| Compound | Symmetry | System | observed | Method | Remark | Result |
|---|---|---|---|---|---|---|
| FeGeO2 | Cm | - | - | r²SCAN+rVV10 | - | net spin moment 0.00 μ_B/atom |
| RbRh3O6 | C2/m | - | - | DFT-r2SCAN | doubtful: it includes the strain energy of another functional's geometry | ΔE_f -1.13 eV/atom |
| NbCu7 | Fm-3m | +1.6% biaxial strain in the (001) plane, other dimensions held | - | DFT-r2SCAN | - | spin polarization near E_F 35.46 % |
| Sc2TiLaO6 | R3 | - | - | MACE-MPA-0 (machine-learned potential) | - | C44 51.35 GPa; Poisson's ratio (Voigt–Reuss–Hill average) 0.334; longitudinal wave speed c_L in a polycrystal 6.415 km/s; v_t (polycrystal) 3.200 km/s; Θ_D (elastic) 458.7 K |
| RbFeF6 | R-3 | - | - | DFT-PBEsol | - | net spin moment 0.38 μ_B/atom |
| CCl3F3Ge | C2/m | +3% uniaxial strain along [100] | - | HSE06+D3 | - | mean atomic volume 23.3 Å³ per atom |
| MgPd2 | Pnma | - | - | DFT (LDA) | - | D(E) averaged from about 0.4 eV below to about 0.4 eV above E_F 0.385 states/eV per atom |
| Mo2As3 | C2/m | +0.8% biaxial strain in the (001) plane | - | PET-MAD-S 1.6 (machine-learned potential) | - | mean atomic volume 18.0 Å³ per atom |
| Y2Ni4AlSi3 | P-4m2 | +1.6% biaxial strain in the (001) plane | - | DFT-PBEsol | - | E(ε) − E(0) 4.037 meV/atom; ⟨σ_∥⟩ (tension positive) 2.838 GPa |
| CoTi3Cu4 | P4mm | - | - | DFT-r2SCAN | - | ΔE_f -0.01 eV/atom |
| Ti3VPt2Si3 | P3m1 | - | - | MACE-MPA-0 (machine-learned potential) | - | ΔE_f -0.23 eV/atom |
| C8H6N2O2S4 | P-1 | - | - | RS-DDH | - | computed band-gap energy 2.42 eV |
| Mn6C | P-31m | - | - | HSEsol | - | C44 200.9 GPa; Poisson's ratio (Voigt–Reuss–Hill average) 0.274; longitudinal wave speed c_L in a polycrystal 8.444 km/s; v_t (polycrystal) 4.713 km/s; Θ_D (elastic) 741.7 K |
| Fe5Ni7 | C2/m | - | - | DFT-PBEsol | - | ΔE_f -0.04 eV/atom |
| C8H8OSe2 | P-1 | at 2 GPa | - | HSE06+D3 | - | computed minimum direct band gap 2.615 eV |
| Ta4GaGeC2 | P-6m2 | - | - | DFT-r2SCAN | - | ΔE_f -0.56 eV/atom |
| CTe2 | Pbcn | +1.6% biaxial strain in the (001) plane, other dimensions held | - | rVV10 | - | computed minimum direct band gap 0.790 eV |
| C3HBrTe3 | P2_1/c | at 4 GPa | - | BEEF-vdW | - | computed band-gap energy 0.70 eV |
| ZnTiH6 | Fm-3m | - | - | PET-MAD-S 1.6 (machine-learned potential) | without LO-TO splitting | maximum zone-center phonon frequency (no LO-TO splitting) 1852 cm-1 |
| infinite-layer PrNiO2 | - | - | - | DFT-PBEsol | - | net spin moment 0.47 μ_B/atom |
| sulfur | P2_1/c | at 4 GPa | - | AK13 | - | reciprocal of the direction-averaged inverse hole effective mass 1.540 m0 |
| C2H6Te6 | P2_1/c | - | - | rVV10 | - | D(E) averaged from about 0.4 eV below to about 0.4 eV above E_F 0.246 states/eV per atom |
| tantalum phosphide | I4_1md | +2% uniaxial strain along [001] | unstrained TaP (I41md): band gap = 0 eV (metallic, no gap) | DFT-PBEsol | - | computed band-gap energy 0.00 eV |
| TiVPtS6 | Cm | -2% biaxial strain in the (010) plane | - | rev-vdW-DF2 | - | computed band-gap energy 0.00 eV |
| Co3Pt4Cu5 | P3m1 | -1.5% uniaxial strain along [11-20] | - | HISS | - | D(E) averaged from about 0.4 eV below to about 0.4 eV above E_F 0.309 states/eV per atom; spin polarization near E_F -1.93 %; largest local magnetic moment (spin contribution) 2.386 μ_B |
| PdCu2Si | P4/mmm | - | - | RPA@r²SCAN | - | energy relative to the I4/mmm phase 17.25 meV/atom |
| LaAuO2 | P2/c | - | - | MACE-MPA-0+D3(BJ) (machine-learned potential) | - | polycrystalline shear modulus in the Voigt-Reuss-Hill approximation 23.67 GPa; Hill-averaged Young's modulus 65.78 GPa; Poisson's ratio (Voigt–Reuss–Hill average) 0.389; longitudinal wave speed c_L in a polycrystal 3.926 km/s; v_t (polycrystal) 1.672 km/s; Θ_D (elastic) 214.6 K |
| ScNb3C2P2 | P3m1 | -0.5% uniaxial strain along [1-100] | - | HISS | - | computed band-gap energy 0.00 eV |
| LaVS4 | I4_1/a | - | - | DFT-r2SCAN | - | mean atomic volume 23.8 Å³ per atom |
| Ti3CoPt2Si3 | P3m1 | -1% biaxial strain in the (0001) plane | - | OFR2 | - | D(E) averaged from about 0.2 eV below to about 0.2 eV above E_F 0.522 states/eV per atom |
| Ni2HgGa | P42/mmc | - | - | DFT-r2SCAN | - | D(E) averaged from about 0.4 eV below to about 0.4 eV above E_F 0.534 states/eV per atom |
| ordered NaNbSe1.5Te0.5 | P3m1 | - | - | DFT-r2SCAN | - | mean atomic volume 21.6 Å³ per atom |